Simulation summary

WC run on Hf2 Sn1 (I4/mmm, no. 139), under biaxial strain of -1.5% in the (001) plane finished: ⟨vF⟩ = 3.338 10⁵ m/s
r2SCAN run on As3 In4 N1 (Pmm2, no. 25), constrained to the In4NP3 lattice finished: mean NN distance = 2.357 Å, mean bond length between the As site and its 4 nearest neighbours = 2.558 Å
LDA run on Bi2SbGaTe6 (R3m) finished: DOS within ~0.2 eV of EF = 0.153 states/eV per atom
rMS-RPBEl run on W5Nb (P4/mmm) finished: calculated band gap = 0.00 eV
LDA run on GeBi6Te10 (R-3m) (remark: doubtful: it includes the strain energy of another functional's geometry) finished: formation enthalpy = -0.20 eV atom⁻¹; vs measured: formation enthalpy -312.8 kJ/mol (powder, 298 K, EMF of concentration cells)
GW (G0W0@HSE06) run on Mg2AgAlTe4 (I-42m) finished: calculated band gap = 3.17 eV
PBEsol run on C2 Mn6 O1 (P4_2/mnm, no. 136) finished: atomic volume = 9.8 Å^3/atom
r2SCAN run on Ga1 In1 S1 Se1 (Pmn2_1, no. 31), under biaxial strain of -2% in the (001) plane finished: hole effective mass (harmonic mean over directions) = 0.614 m_0, strain-induced change in total energy = 4.086 meV atom⁻¹, mean biaxial stress (tension positive) = -1.253 GPa
rSCAN run on Ni2 P2 Ta1 (P-3m1, no. 164) finished: DOS within ~0.2 eV of EF = 0.514 states/eV per atom
rVV10 run on C8H12S4 (P-1, no. 2) finished: atomic volume = 10.9 Å^3/atom
r²SCAN+rVV10 run on C6H8Cl2N2Pd (P2/c), -1% biaxial strain in the (010) plane finished: lattice constant a = 6.862 Å, b = 10.38 Å, c-axis length = 6.502 Å, theoretical density = 2.280 g/cm³, mean NN distance = 1.273 Å, minimum distance from N to its nearest neighbors = 1.025 Å; vs measured: C6H8Cl2N2Pd (P2/c): a = 7.073, b = 10.408, c = 6.702 Å (single crystal, 296 K, single-crystal X-ray diffraction, on the paper's own axes)
HSE06 run on C40 TaSi2 finished: DOS within ~0.2 eV of EF = 0.252 states/eV per atom
HSE06 run on Ti3Sb4 (I4/mmm) finished: calculated band gap = 0.00 eV
r²SCAN+rVV10 run on Sn2HfSe5S (Cm) (remark: doubtful: it includes the strain energy of another functional's geometry) finished: formation enthalpy = -0.83 eV atom⁻¹
PBEsol+SOC run on Cr5Ir (P4/mmm) (remark: doubtful: the average over energy may be far from the value at the Fermi level itself, and can even change the other way) finished: DOS within ~0.2 eV of EF = 1.011 states/eV per atom
HSE06 run on Au1 Fe1 Pd4 (Pmmm, no. 47), +−+− spin arrangement finished: maximum atom-resolved spin moment = 3.794 μB, energy difference E − E(ferromagnetic start) = 134.0 meV per Fe atom
r2SCAN run on D024 TiPt3 (P63/mmc), +1.12% shear strain between [0001] and [11-20] finished: DOS within ~0.4 eV of EF = 0.500 states/eV per atom, strain-induced change in total energy = 0.562 meV atom⁻¹, tangential stress = 1.052 GPa
PBEsol+DMFT run on Co8 Mo1 Ta2 W1 (P3m1, no. 156) finished: largest local d moment surviving at long times in the paramagnet = 0.406 μB, max. instantaneous d moment = 1.791 μB, m*/m_band = 1.454
r2SCAN run on Al1 In1 N5 Sc3 (R3m, no. 160) finished: atomic volume = 11.1 Å^3/atom
PBEsol run on Al3Ni4 (I4/mmm), on the lattice of Ti3Ni4 finished: DOS within ~0.2 eV of EF = 0.650 states/eV per atom
HSE06+D3 run on C10H7Sb3 (P-1, no. 2) finished: atomic volume = 16.1 Å^3/atom
PBEsol run on Ge2 S1 Sn2 Te3 (P4/mmm, no. 123) finished: atomic volume = 26.8 Å^3/atom
M06-HF run on KAg2SbCl6 (R3) finished: calculated direct band gap = 9.093 eV
HSE06 run on Ag1 Cs1 Se1 (Cmcm, no. 63) finished: atomic volume = 41.4 Å^3/atom